First-principles data

formula; symmetry; method; mean atomic volume [A^3/atom]; measured
CrIr; P-6m2; r²SCAN; 12.9; -
Ti4CoNi3; Amm2; EAM (force field); 14.3; -
Sr2Ir4CuSb3; P-4m2; PET-OMat-S (machine-learned potential); 21.3; -
YbAuIn2; Cmcm; PBEsol; 22.6; volume 23.16 Å³/atom (diffraction)
In2Ga4SeS5; Cm; PET-MAD-S 1.6+D3(BJ) (machine-learned potential); 23.6; -
ZrTi2MoZn2; Cmmm; SevenNet-0 (machine-learned potential); 16.7; -
Co2PtNiCu4; P3m1; PBEsol; 11.7; -
ordered In0.2Al0.8Sb; Imm2; r²SCAN; 30.6; -